Computed values

Crystal	Symmetry	System	Theory	Remark	Result	observed
SrCaAg(010) slab	C2/m	film thickness 8.7 Å	DFT-PBEsol	-	calculated VBM–CBM gap 0.00 eV	-
Zr3PtCu2Al3	P31m	neutral vacant zirconium site, pure-element reservoirs, 27-atom supercell	DFT-PBEsol	-	energy of formation 3.84 eV	-
PdAu4Ag4(001) slab	I4/mmm	film thickness 4.0 Å	DFT-HSE06	-	WF 4.78 eV	-
Au6Ag2Ge(110) slab	Cmmm	film thickness 13.8 Å	DFT-HSE06	-	WF 4.84 eV	-
TiNi5	Cmmm	-	SOGGA	-	volume per atom 10.9 Å^3/atom	-
Sr2TeBr2	R-3m	-	HSEsol+SOC	-	calculated VBM–CBM gap 3.35 eV	-
IrCo6Pt	Pmmm	neutral vacant platinum site, 32-atom supercell	DFT-r2SCAN	-	density of states within about 0.4 eV of the Fermi energy 0.913 states/eV per atom; DOS spin polarization near EF -57.01 %; net spin magnetic moment per cell 49.3 μB; maximum local spin moment 2.002 μB	-
ScAl2N3	P-6m2	substitutional cobalt impurity at the aluminum site (site 1 of 3), 1 out of 12	B3PW91	-	calculated widest gap in the density of states around EF 2.803 eV; calculated energy gap between occupied and unoccupied states 2.803 eV; net spin magnetic moment per cell 2 μB; maximum local spin moment 1.740 μB	-
SnSi3CGe3	Pmm2	substitutional phosphorus impurity at the carbon site, 1 out of 4	DFT (LDA)	-	density of states within about 0.4 eV of the Fermi energy 0.139 states/eV per atom	-
Zr3W3Al2C4	P-3m1	neutral Al-on-C antisite (site 1 of 2), 48-atom cell, from the pure elements	r²SCAN+rVV10	-	energy of formation 5.37 eV	-
beta-CoSO4	-	substitutional nitrogen impurity at the oxygen site (3-fold site), 1 out of 32	DFT-r2SCAN	not the ground state	net spin magnetic moment per cell 25 μB; maximum local spin moment 2.800 μB	-
Sr2Cu4GeP3	P-4m2	neutral germanium self-interstitial, 40-atom supercell	HISS	-	density of states within about 0.4 eV of the Fermi energy 0.212 states/eV per atom	-
Ba3FeRuZnO9	P3m1	-	vdW-DF2	not the ground state; doubtful: it includes the strain energy of another functional's geometry	ΔE_mix vs. P-3m1 Ba3Ru2ZnO9 and P-3m1 Ba3Fe2ZnO9 -14.40 meV atom⁻¹	-
Mg3Rh2Zn4(100) slab	C2/m	film thickness 8.3 Å	DFT-r2SCAN	-	WF 3.78 eV	-
Ni3Sn-type Ni3In(10-10) slab	-	film thickness 4.6 Å	DFT-HSE06	-	density of states within about 0.2 eV of the Fermi energy 0.356 states/eV per atom; DOS spin polarization near EF 0.99 %; maximum local spin moment 0.930 μB	-
BaSrMgIn(110) slab	F-43m	film thickness 8.8 Å	vdW-DF	-	WF 1.85 eV	-
Hf3Rh2NiGa3	P31m	neutral vacant rhodium site, pure-element reservoirs, 27-atom supercell	vdW-DF3-opt1	doubtful: it includes the strain energy of another functional's geometry	energy of formation 2.76 eV	-
In7GaSe7S	Pm	neutral Se vacancy (site 2 of 7), 32-atom cell, from the pure elements	r²SCAN+D3(BJ)	-	energy of formation 2.68 eV	-
2H-TaS2	-	-	rVV10	-	a 3.362 angstrom; c 12.15 angstrom	a = 3.314, c = 12.097 Å (diffraction)
YAgZrS4	Imma	neutral hydrogen interstitial defect, pure-element reservoirs, 28-atom supercell	DFT-r2SCAN	-	energy of formation 1.10 eV	-
Ca3Nb3Ir6AlZn2	F222	-	DFT (LDA)	doubtful: it includes the strain energy of another functional's geometry	ΔHf -0.43 eV/atom	-
Ti2NbVO8	Imm2	(100) surface, 9.8 Å film	DFT (LDA)	doubtful: it includes the strain energy of another functional's geometry	E_surf 1.14 J/m²	-
Na	Im-3m	Zr substituting for Na, 1 in 32	PET-OMat-S (machine-learned potential)	-	energy of substitution 3.00 eV	-
Rb2MnF4	C2/m	Bi substituting for Mn, 1 in 4	DFT-PBEsol	doubtful: it relaxed to a cell whose proportions differ from the given one's by over 8%	energy of substitution 2.62 eV	-